First-principles data

Re2MoO9 (space group Cmmm) by CHGNet 0.3.0 (machine-learned potential) (remark: without LO-TO splitting) => highest-frequency Γ mode without LO–TO splitting 727 1/cm
MgO₂Zn (space group I4₁/amd), +1% strain along [100], no Poisson relaxation by DFT (PBEsol) => computed band gap E_g 1.8 eV; vs observed: MgO2Zn (alloy, P63mc): band gap = 4.5 eV (film)